Compound	Symmetry	System	Theory	Remark	Result	expt.
Cd2ZnS2Te	Cm	(010) surface, 8.3 Å film	HISS+SOC	-	IP 6.47 eV	-
PrMn2Ge2	I4/mmm	-	r2SCAN meta-GGA	-	density of states within about 0.2 eV of the Fermi energy 0.715 states/eV per atom; spin polarization around the Fermi energy 12.40 %; maximum site-projected spin moment 3.931 μ_B	ordered moment 3.23 μB (for Mn, 10 K, neutron diffraction)
Nb2WS4Se2	-	substitutional antimony impurity at the selenium site (Sb_Se) in a sheet, site fraction 1/8	vdW-DF3-opt2	-	density of states within about 0.4 eV of the Fermi energy 0.533 states/eV per atom	-
ZnHgSSe	Cc	-	Stillinger-Weber (force field)	-	polycrystalline shear wave velocity 2.039 km/s; θ_D from the mean sound velocity 236.2 K	-
SrPdAuAsSb	P4/nmm	-	HSE06 hybrid DFT	-	calculated band gap 0.00 eV	-
SrAs2O6(10-11) surface	P63/mcm	3.9 Å thick film	GGA-PBEsol	-	E_vac − E_CBM 4.32 eV	-
CsK2Sb	Fm-3m	-	DD-r²SCANH	-	calculated maximum gap around the Fermi energy 2.048 eV; calculated HOMO-LUMO gap 2.048 eV	band gap 1.0 eV (cubic, AlCu2Mn type, p-type)
LiFeSn2O6	C2/c	(001) surface, 5.5 Å film	r2SCAN meta-GGA	not the ground state	E_vac − E_CBM 4.94 eV	-
In2HfO5	-	(001) surface slab, thickness t ≈ 11 Å (ordered-cell indices)	vdW-DF	-	E_vac − E_CBM 4.09 eV	-
NbMo4	Fmmm	(010) surface, 9.0 Å film	N12	-	density of states within about 0.2 eV of the Fermi energy 0.905 states/eV per atom	-
CsAuTe	Pmma	-	PET-OMat-S (machine-learned potential)	-	atomic volume 43.4 Å^3/atom	volume 39.55 Å³/atom (diffraction)
Ca2AuAg	Fm-3m	-	r2SCAN meta-GGA	-	density of states within about 0.4 eV of the Fermi energy 0.600 states/eV per atom	-
MgSc7Rh2Ag6	I4mm	-	OFR2	-	density of states within about 0.4 eV of the Fermi energy 0.762 states/eV per atom	-
Cu8P(100) surface	I4/mmm	3.8 Å thick film	GGA-PBEsol	-	surface energy σ 1.85 J/m²	-
Rh2Co3Ni	P3m1	(11-20) surface, 3.9 Å film	GGA-PBEsol	-	density of states within about 0.2 eV of the Fermi energy 1.592 states/eV per atom; spin polarization around the Fermi energy -30.97 %; maximum site-projected spin moment 1.994 μ_B	-
Au4In2SnSb	I4/mmm	-	MACE-MPA-0 (machine-learned potential)	-	minimum optical phonon frequency ω_min at the Γ point (imaginary modes negative) 22.79 cm-1	-
YbNi2Ge2(100) surface	I4/mmm	6.0 Å thick film	rev-vdW-DF2	doubtful: it includes the strain energy of another functional's geometry	surface energy σ 1.45 J/m²	-
Hf4RuRh3	I4/mmm	(100) surface, 11.3 Å film	r2SCAN meta-GGA	-	density of states within about 0.2 eV of the Fermi energy 0.560 states/eV per atom	-
TiMoPd6	Pmm2	-	HSEsol	-	density of states within about 0.4 eV of the Fermi energy 0.495 states/eV per atom	-
YAlN2(010) surface	Pna21	3.5 Å thick film	optB88-vdW	doubtful: it includes the strain energy of another functional's geometry	surface energy σ 1.46 J/m²	-
IrPt3Ni3(10-11) surface	R-3	11.0 Å thick film	HISS	-	work function Φ 5.03 eV	-
TiNbWAl9	Cm	neutral aluminum vacancy (V_Al) (next to 8 Al, 3 Ti and 1 W), 36 atoms/cell	r2SCAN meta-GGA	-	mean outward NN displacement Δr around the defect -0.043 Å; maximum host-atom displacement 0.164 Å	-
AlPS3Se	P1	substitutional bromine impurity at the sulfur site (Br_S) (site 2 of 3), site fraction 1/18	HSE06 hybrid DFT	-	unit cell dimension a 5.664 Å; b 5.916 Å; unit-cell edge length c 6.079 Å; average bond length at the dopant site (2 nearest neighbors) 2.619 Å; per-atom volume change ΔV/V_0 2.877 %	-
MnRu5Al4(110) surface	P4/mmm	4.2 Å thick film	PBEsol+SOC	-	surface energy σ 2.62 J/m²	-